Calculated properties

When NaBiS2 [R-3m] is calculated with HSE06@PBE, the theoretical Eg (direct) is 2.239 eV. Experiment gives NaBiS2 (alloy, Fm-3m) a band gap of 1.4 eV (nanostructure, optical absorption).
When a 2D form of Sb2Te3 [R-3m] (3L) is calculated with vdW-DF-cx, the theoretical Eg (direct) is 0.314 eV.
When the (110) surface of tetragonal SrC2 [I4/mmm] (d_slab = 11.6 Å) is calculated with GGA-PBE, the theoretical Eg (direct) is 2.072 eV.
When a sheet of Hf2ZrSe6 [C2/m] (1 layer) is calculated with PBE+D3(BJ), the theoretical Eg (direct) is 0.551 eV.
We ran GGA-PBE on a 2D form of ordered WS1.5Se0.5 [Pm] (2L) and found that its theoretical Eg (direct) is 1.502 eV.
We ran HSE06@PBE on the (010) surface of Ga2S2Se [Cc] (13.1 Å film) and found that its theoretical Eg (direct) is 2.488 eV.
When a sheet of 1T-PtSe2 [P-3m1] (1 layer) is calculated with optB88-vdW, the theoretical Eg (direct) is 1.518 eV.
When the (100) surface of Cd2SSe [Pmn21] (8.4 Å film) is calculated with HSE06@PBE, the theoretical Eg (direct) is 2.317 eV.